Simulation summary

| crystal | space group | functional | calculated band gap Eg [eV] | observed |
|---|---|---|---|---|
| monoclinic VNp2Na2S6 | C2/m, no. 12 | HSE06 | 1.44 | - |
| orthorhombic yttrium orthoborate | Cmcm, no. 63 | GW (G0W0@r²SCAN) | 8.24 | - |
| monoclinic EuHF10B2 | P21/m, no. 11 | HSE06 | 4.61 | - |
| orthorhombic WBa2O5 | Pnma, no. 62 | HSE06 | 4.27 | band gap 3.9 eV (powder, UV-vis diffuse reflectance) |
| Rb2Zr3OF12 | R-3m | HSE06 | 7.55 | - |
| Ru2ZnSi | Fm-3m | HSE06 | 0.00 | - |
| monoclinic Sn2NpK3S6 | C2/m, no. 12 | HSE06 | 0.00 | - |
| C14H13CuN5O2 | P-1 | HSE06 | 2.76 | - |
| triclinic UBrCl4 | P-1, no. 2 | HSE06 | 2.66 | - |
| tetragonal BiCoO3 | P4mm | HSE06 | 2.87 | band gap 1.7 eV (tetragonal perovskite, powder, soft X-ray emission and absorption) |
| triclinic FeNaCl14 | P1, no. 1 | HSE06 | 1.61 | - |
| monoclinic KRbAs2O6 | C2/c, no. 15 | HSE06 | 5.31 | - |